Simulation summary

transition-state theory on rev-vdW-DF2//r²SCAN+rVV10 gives the reaction O-H* + Mo(NtBu)2(NMe2)2 → O-Mo(NtBu)(NHtBu)(NMe2)2* (Mo(NtBu)2(NMe2)2 = bis(tert-butylimido)bis(dimethylamido)molybdenum) on amorphous Ta2O5 surface with an OH density of 4.7 nm⁻² (A = 1.27 nm², P = 10 Pa) (remark: this method missed its lab check on sticking probabilities; a lower, reacted state exists; crowded by its periodic images; one patch of a glass that a learned potential made; the product can fall back, so it assumes a further step that takes 1 s; the slab has a lower form; with estimated vibrations) a log10 of the net turnover frequency in s⁻¹ at 150 °C, neglecting competing reactions of 0.6, a log10 of the net turnover frequency in s⁻¹ at 250 °C, neglecting competing reactions of -2.8, a log10 of the net turnover frequency in s⁻¹ at 350 °C, neglecting competing reactions of -5.2 and a log10 of the net turnover frequency in s⁻¹ at 450 °C, neglecting competing reactions of -7.0.
r²SCAN+rVV10 on rescaled r²SCAN geometries predicts that Cl at an interstitial site (Cl_{i}) in titanium(III) nitride in Fm-3m, no. 225 (Cl_N plus the kicked-out N atom, p_HCl = p_H2 = 1 bar, competing compounds not considered) (remark: not checked against measurements; the small cell strains the interstitial, raising its energy) has a log₁₀ ceq (dissolved Cl atoms per host atom, T = 100 °C) of -131.2, a log₁₀ ceq (dissolved Cl atoms per host atom, T = 400 °C) of -74.7 and a log₁₀ ceq (dissolved Cl atoms per host atom, T = 800 °C) of -48.4.
HISS gives an Os atom occupying a Hf lattice site (Os_{Hf}) in m-hafnium(IV) oxide (net magnetization 3 μB (q = +1), 2 μB (q = 0)) (remark: such values missed their lab check) a PL FWHM (0 K, electron capture, initial charge +1) of 0.54 eV.
TASK on r²SCAN geometries predicts that β-Ga2O3 (C2/m) with Al on 2.5% of the Ga sites (9.5×10²⁰ cm⁻³) (periodic array of neutral dopants, site beside 6 O, at the undoped r2SCAN lattice, site symmetry m, no spin-orbit coupling) (remark: not checked against measurements; another form is close in energy, and other methods may prefer it) has a theoretical gap between occupied and unoccupied bands of the doped supercell at the sampled k-points of 4.073 eV.
HSE06-D3(BJ)//r²SCAN+rVV10 gives the reaction Si-H* + Si2Cl6 → Si-Cl* + SiH(SiCl3)Cl2 on H-capped silicon (100)-(2×1) surface, one H on each atom of the dimers (slab cell with a surface area of 1.18 nm²) (remark: r2SCAN+rVV10 missed its lab check on barriers) an ETS − EIS, with the adsorbed state as initial state (IS) of 1.49 eV and an energy of the transition state with respect to the separated reactants of 0.80 eV.
r²SCAN + transition-state theory with r²SCAN vibrations gives dihafnium silicide in I4/mcm, no. 140 (stoichiometric composition) (remark: this method missed its lab check on diffusion in compounds; a lower path may exist) an Arrhenius activation energy of the c-axis mass-transport diffusion coefficient of complete formula units (not a tracer coefficient) at 300 °C of 5.98 eV, a log10 of the mass-transport (not tracer) diffusion coefficient of whole formula units in cm²/s at 100 °C along the c axis of -81.1, a log10 of the mass-transport (not tracer) diffusion coefficient of whole formula units in cm²/s at 300 °C along the c axis of -52.9, a log10 of the mass-transport (not tracer) diffusion coefficient of whole formula units in cm²/s at 400 °C along the c axis of -45.0, a D0,c(formula unit), net transport, not tracer of 0.5 cm²/s and a pressure-derived activation volume Va of the formula-unit mass-transport diffusivity (non-tracer), along [001] of 1.19 atomic volumes.
ωB97M-V/C-PCM//B3LYP-D4 gives H2PO4⁻-promoted Si–O bond hydrolysis of the SiO2 cluster model Si(OH)2F-OSi(OH)3 in water (3 additional explicit water molecules, 1 M etchant, associative mechanism) (remark: this method missed its lab check; the change with temperature is unreliable) a per-bond log10 TST rate (rate in s⁻¹) for 1 M etchant at T = 80 °C of 2.4 and a per-bond log10 TST rate (rate in s⁻¹) for 1 M etchant at T = 160 °C of 4.0.
LAK on r²SCAN geometries gives a Ga atom (neighbours O at 1.81, 1.84, 1.88 and 1.90 Å; nearest metal Zn at 3.03 Å; 4.19 Å from the defect) at an O vacancy (charge +1; the missing O was bonded to 2 Ga and 1 Zn; nearest metals Ga at 1.6 Å, Ga at 1.8 Å, Zn at 2.5 Å, Ga at 3.0 Å and Zn at 3.3 Å) in gallium zinc oxide (amorphous, 1 Ga per 1 Zn) (remark: not checked against measurements; a learned potential made the glass; the isotropic part lacks core polarization; this form is never the stable one in HSE06) a ⁶⁹Ga isotropic hyperfine coupling constant of 68.8 MHz, a ⁶⁹Ga hyperfine tensor eigenvalue closest to zero of 63.9 MHz, an intermediate-magnitude principal value of the ⁶⁹Ga hyperfine tensor of 64.3 MHz and a principal ⁶⁹Ga HFCC (largest in magnitude) of 78.0 MHz.
LAK on r²SCAN geometries gives a Ga atom (bonded to 4 O at 1.81 to 1.89 Å) in amorphous InGaZnO4 quenched at 3 K/ps (melt-quench model no. 4, without defects) (remark: such values missed their lab check; a learned potential made the glass) a ⁷¹Ga C_Q of 14.5 MHz.
r²SCAN + T-matrix and Boltzmann transport gives La on Al's site in α-Al2O3 in R-3c (neutral, La relaxed off the site, 1e20 defects/cm³) (remark: this method missed its lab check) an average defect scattering rate of 2 THz phonons from the force-constant difference alone of 0.57 ns⁻¹, an average defect scattering rate of 3 THz phonons from the force-constant difference alone of 3.0 ns⁻¹, an average defect scattering rate of 4 THz phonons from the force-constant difference alone of 11 ns⁻¹, an average defect scattering rate of 6 THz phonons from the force-constant difference alone of 110 ns⁻¹, an average defect scattering rate of 8 THz phonons from the force-constant difference alone of 170 ns⁻¹ and an average defect scattering rate of 12 THz phonons from the force-constant difference alone of 220 ns⁻¹.
transition-state theory on optB88-vdW//r²SCAN+rVV10 gives the reaction CoCp2 → C10H9Co* + H* (by C-H scission; CoCp2 = bis(cyclopentadienyl)cobalt) at a full inhibitor layer of aniline (bound by aniline → C6H6N* + ½ H2; 5.4 per nm²), less one molecule per cell, on clean Cu(111) (A = 1.48 nm², P = 10 Pa) (remark: not checked against measurements; a higher saddle may lie on the way; an unconfirmed saddle; with estimated vibrations) an Arrhenius activation energy for reaction from the adsorbed state (250 °C) of 3.53 eV, a common logarithm of the forward reaction rate coefficient (per second, from the adsorbed state) at 250 °C of -22.8, a log10 of the back-reaction rate constant in s⁻¹ at 250 °C of 9.1 and a decadic logarithm of the reaction probability per incident molecule at 250 °C of -31.1.
ωB97M-V/SMD//B3LYP-D4 gives the aqueous cleavage of the Sb-O bond of Sb(OH)2-OSb(OH)2 (a cluster model of the native oxide of a III-V compound of Sb) by water (in neat water with 3 additional explicit waters, associative route) (remark: this method missed its lab check) a G_rel of the reactant complex (RC) at 25 °C, with the infinitely separated reactants set to zero of 15.6 kJ/mol, a ΔG_TS1 relative to the sum of the isolated reactants (Sb–O bond making, T = 25 °C) of 20.5 kJ/mol, a G(first intermediate, adduct) − G(separated reactants) at 25 °C of 15.7 kJ/mol, a Gibbs free energy of the second intermediate (adduct) relative to the separated reactants at 25 °C of 68.8 kJ/mol, a ΔG(TS3, 2 H transfers) vs. separated reactants at 25 °C of 78.4 kJ/mol and a Gibbs energy of the third reaction intermediate (adduct) minus the summed Gibbs energies of the individual reactants at 25 °C of 24.0 kJ/mol.
PBEsol on rescaled r²SCAN geometries gives cleavage along a (111) plane decorated with N interstitials in aluminium in Fm-3m, no. 225 (Γ_N = 3.63 nm⁻² (1 per 4 primitive 2D cells), cell charge q = 0, cleaved between atomic planes spaced by 2.30 Å) (remark: not checked against measurements) an E_seg per N atom (bulk → relaxed cleavage surface, negative values weaken cohesion) of -0.33 eV, a relative change in relaxed W_sep vs. the pure crystal of -9.6 % and a relaxed work of separation W_sep (both surfaces combined) of 1.766 J/m².
transition-state theory on ωB97M-V//r²SCAN+rVV10 gives tricarbonyl(cycloheptatriene)molybdenum adsorbed on a full inhibitor layer of acetic acid (bound by AcOH + OH* → C2H3O2* + H2O; 3.4 per nm²) on amorphous SiO2 surface with an OH density of 4.1 nm⁻² (A = 1.45 nm², P = 10 Pa) (remark: not checked against measurements; one patch of a glass that a learned potential made; the slab has a lower form; with estimated vibrations) a log10(equilibrium coverage) of the molecularly adsorbed species at 250 °C, as a fraction of sites and with reactions neglected of -7.1.
r²SCAN on r²SCAN+rVV10 geometries predicts that a surface O atom (bonded to Ir, and to C and Ga of the adsorbate; 1.0 Å above the adsorbate-free surface's top heavy atom) beside reacted GaEt3 (split into C2H5Ga (on Ir and O), C2H5 (on O) and C2H5 (on Ir)) on p(2×2)-O/Ir(111) (0.25 ML, fcc hollow) (areal coverage of 0.98 per square nanometer) (remark: other products may be lower) has an atoms-in-molecules (AIM) charge on O in the ground state of -1.11 e and a QTAIM charge of O in the presence of the core hole, including the hole's charge of -0.72 e.
DD-RSH-CAM gives a Ge atom occupying a C lattice site (Ge_{C}) in 3C-carborundum a closest germanium–silicon distance, charge state +2 of 2.20 Å, an off-centre displacement of the Ge atom at charge +2 of 0.04 Å, a closest germanium–silicon distance, charge state +1 of 2.18 Å and an off-centre displacement of the Ge atom at charge +1 of 0.05 Å.
PBEsol + Boltzmann transport predicts that Y2Rh3Ge in R-3m, no. 166 (remark: the same calculation in r2SCAN missed its lab check) has an electron mean free path λ along a at 295 K, from the ρλ product and the phonon-limited resistivity of 5.01 nm, an electron mean free path λ along c at 295 K, from the ρλ product and the phonon-limited resistivity of 5.00 nm, a current-weighted average electronic mean free path in the a direction at 295 K of 5.91 nm and a c-axis electron mean free path at 295 K (current-weighted average) of 5.40 nm.
DFT (r2SCAN) gives Bi2PdO4 in I4cm, no. 108 a length of lattice vector a of 9.080 Å and a lattice constant c of 5.609 Å. Experimentally, it has a = 8.623, c = 5.909 Å (diffraction).
r²SCAN+rVV10//rev-vdW-DF2 predicts that CCCCC(ads) on RuAl(100) with Al termination (remark: the same calculation in rev-vdW-DF2 missed its lab check) has a formation energy referenced to gas-phase CH4 and H2 of 10.65 eV.
PBE0-D3(BJ)/SMD//B3LYP-D4 gives Si–Ge bond oxidation by peracetic acid (PAA) in water for the Si(OSiH3)(GeH3)2-GeH3 cluster model of SiGe beneath its native oxide (3 additional explicit water molecules, 1 M etchant, stepwise oxidation, alternative to the lowest pathway found) (remark: this method missed its lab check; ωB97M-V's barriers for Ge and SiGe are far above those from measured etch rates) a Gibbs energy of activation at 25 °C taken as the largest increase from the reactants or any preceding minimum of 91.2 kJ/mol.
LAK on r²SCAN geometries gives an O atom (bonded to 3 In and 1 Ga; 3.44 Å from the defect) at an O vacancy (charge +2; the missing O was bonded to 2 In and 2 Zn; nearest metals In at 2.2 Å, In at 2.3 Å, Zn at 2.4 Å, Zn at 2.8 Å and Zn at 3.0 Å) in amorphous In-Ga-Zn oxide (In:Ga:Zn = 3:1:1) (remark: such values missed their lab check; a learned potential made the glass) a nuclear quadrupole coupling constant C_Q of ¹⁷O of -1.39 MHz.
ωB97M-V//ωB97X-D3(BJ) predicts that gaseous Si(NH2)2 (name: diamidosilicon) (remark: not checked against measurements) has a vertical ionization energy of 8.83 eV and an IE_ad of 8.28 eV.
rev-vdW-DF2 predicts that Ta(CH3NCH2)(N(CH3)2)4 adsorbed on N-terminated ε-TaN(10-11) (remark: some starts fell apart, so it may be short-lived) has a longest C-N bond length in the adsorbate of 1.47 Å and a d_C–H of the adsorbed species of 1.16 Å.
harmonic transition-state theory on RPBE//rev-vdW-DF2 predicts that the reaction Al(CH3)ClF* → AlClF* + CH3* on Al-terminated Al3Ta(110) has a log10 of the forward rate constant in s⁻¹ at 200 °C of 2.4, a log10 of the forward rate constant in s⁻¹ at 300 °C of 4.1, a log10 of the forward rate constant in s⁻¹ at 400 °C of 5.3, a log10 of the reverse rate constant in s⁻¹ at 300 °C, per site at unit coverages of 8.8 and a common logarithm of the reaction probability per molecule striking the surface from the gas at 300 °C of -2.6.